Simulation summary

DFT-r2SCAN run on SnRu4B2 [No. 140] finished: volume = 13.7 Å³ per atom
linear response in PBEsol run on Pd5Hf [No. 65] finished: electron-phonon coupling λ = 0.10
DFT-HSE06 run on La2CaGeI4 [No. 164] finished: computed band gap = 0.73 eV
r2SCAN+rVV10 run on SnCaSiS4 [No. 62] finished: formation energy = -1.19 eV per atom
DFT-HSE06 run on kesterite-type ZnCu2GeSe4 finished: computed band gap = 1.16 eV; vs experimental value: band gap = 1.38 eV (powder, diffuse reflectance)
DFT-r2SCAN run on Y2MgGa2 [P4/mbm] finished: volume = 23.3 Å³ per atom
DFT-r2SCAN run on ScZr3S6 [C2/m] finished: density = 4.09 g/cm³, energy above competing phases = 9 meV/atom, cohesive energy = 5.82 eV/atom, states at Fermi level = 0.48 per eV per atom
r2SCAN+rVV10 run on Na2KPO4 [No. 121] finished: density = 2.75 g/cm³, energy above competing phases = -2 meV/atom, cohesive energy = 4.68 eV/atom